hexagonal Hf6NiGe2 (P-62m, no. 189), under uniaxial strain of -1% in the [0001] direction | PET-OMAD-S (machine-learned potential) (remark: without LO-TO splitting) | top zone-centre optical mode: 227 cm⁻¹
AgCuCdSnSeS3 (P1) | HSE | effective mass of electrons: 0.14 m_0
trigonal Ge3SeTe2 (P3m1, no. 156), (0001)-plane biaxial strain: +1.2% | HSE | out-of-plane strain normal to (0001): -1.281 %
orthorhombic TaW2Mo (Immm, no. 71), at 8 GPa | HISS (remark: without LO-TO splitting) | top zone-centre optical mode: 281 cm⁻¹
BaVBiO6 (P312) | r²SCAN | ρ: 5.811 g/cm³ | avg. NN distance r_NN: 2.003 angstrom | unit cell dimension a: 5.358 angstrom | lattice parameter c: 5.669 angstrom | avg. NN distance at the Bi site (6 neighbors): 2.099 angstrom
rhombohedral Na4RaP2 (R-3m, no. 166), -3% strain along [1-100], no Poisson relaxation | HSE | lowest zone-center optical phonon frequency (negative if imaginary): 56.29 cm⁻¹
monoclinic Rb2PbCd2Se4 (C2/m, no. 12), under uniaxial strain of +1% in the [010] direction | WC | strain energy: 0.417 meV per atom | uniaxial stress (tension positive): 0.442 GPa
rhombohedral CsBrF6 (R-3m, no. 166) | PET-MAD-S 1.6 (machine-learned potential) | average volume per atom: 18.5 Å³ per atom; vs lab value: CsBrF6 (R-3): volume = 17.48 Å³/atom (diffraction)
tetragonal MnFeZn4 (P4/mmm, no. 123), under uniaxial strain of +0.8% in the [100] direction | HISS | average volume per atom: 14.6 Å³ per atom
monoclinic AlInSi2O7 (C2, no. 5) | HSE (remark: doubtful: it includes the strain energy of another functional's geometry) | mixing enthalpy with respect to C2/m In2Si2O7 and C2/m Al2Si2O7: -1.619 meV per atom
hexagonal TiTaAlC (P-6m2, no. 187) | r²SCAN | calculated bandgap: 0.00 eV
trigonal Cs2ScLuS4 (P-3m1, no. 164) | r²SCAN | calculated lowest direct band-gap energy E_dir: 2.837 eV
InGa2AlSb4 (Amm2), -2% biaxial strain in the (100) plane | MS-B86bl | calculated lowest direct band-gap energy E_dir: 0.245 eV
Cs3SeO4H (P-43m) | PBEsol+D3 | effective mass of electrons: 1.18 m_0
tetragonal WPt3Zn2 (P4/mmm, no. 123) | r2SCAN+D3(BJ)-ATM | formation energy per atom: -0.48 eV per atom
ZrInZn2 (I-4m2) | HSE | formation energy per atom: -0.09 eV per atom
orthorhombic Cs2MgI3Cl (Immm, no. 71) | PET-MAD-S 1.6 (machine-learned potential) | formation energy per atom: -1.85 eV per atom
tetragonal Al3P2As (I-4m2, no. 119) | SCAN (remark: doubtful: it includes the strain energy of another functional's geometry) | formation energy per atom: -0.70 eV per atom
tetragonal RbCdAs (P4/nmm, no. 129), using the KCdAs cell parameters | HSE | calculated bandgap: 1.05 eV
LuBiV2O8 (I-4) | r²SCAN (remark: without LO-TO splitting) | top zone-centre optical mode: 833 cm⁻¹
Si3Ge7 (R3m), +2% biaxial strain in the (0001) plane | r²SCAN | lowest zone-center optical phonon frequency (negative if imaginary): 52.12 cm⁻¹
rhombohedral Pb4SSe2Te (R3m, no. 160), at 3 GPa | GFN1-xTB (tight binding) | average volume per atom: 25.5 Å³ per atom
monoclinic Ag4Ge2TeS5 (Cm, no. 8) | HSE | formation energy per atom: -0.28 eV per atom
tetragonal TiPt2In (P4/mmm, no. 123), using the ScPt2In cell parameters | LDA+SOC | density of states N(E) averaged over approximately E_F ± 0.2 eV: 0.729 states/eV per atom | Fermi-surface average of v_F: 3.166 10⁵ m/s
ZrSe (P4/nmm) | vdW-DF3-opt1 | calculated bandgap: 0.00 eV
KNa2BiBr6 (R3), +1.6% biaxial strain in the (0001) plane, other dimensions held | MACE-MPA-0 (machine-learned potential) | lowest zone-center optical phonon frequency (negative if imaginary): 38.89 cm⁻¹
CsAgSnCl6 (P312) | r²SCAN | average volume per atom: 34.6 Å³ per atom
cubic Sr3AlO (Pm-3m, no. 221) | HSE (remark: without LO-TO splitting) | top zone-centre optical mode: 230 cm⁻¹
tetragonal ordered Mo0.25W0.75S3 (P4, no. 75) | r2SCAN+rVV10 (remark: doubtful: it includes the strain energy of another functional's geometry) | formation energy per atom: -0.45 eV per atom
orthorhombic ZrAuCu2 (Pmm2, no. 25), using the ZrAuAg2 cell parameters | r²SCAN | electron-phonon resistivity at 300 K: 43.0 μΩ-cm
BaLaHf2O6 (P4/mmm) | MACE-MPA-0 (machine-learned potential) | Hill-averaged shear modulus G_H: 75.65 GPa | polycrystalline Young's modulus (Hill): 196.3 GPa | elastic constant C11: 303.4 GPa | elastic constant C12: 98.58 GPa | elastic constant C13: 88.50 GPa | elastic constant C33: 298.3 GPa
tetragonal Ir2PdZn4 (I4/mmm, no. 139) | PET-OMAD-S (machine-learned potential) | elastic constant C44: 105.2 GPa | ν_H: 0.305 | isotropic aggregate V_P: 4.660 km/s | polycrystalline transverse sound velocity: 2.469 km/s | Debye temperature Θ_D from the average sound velocity: 334.5 K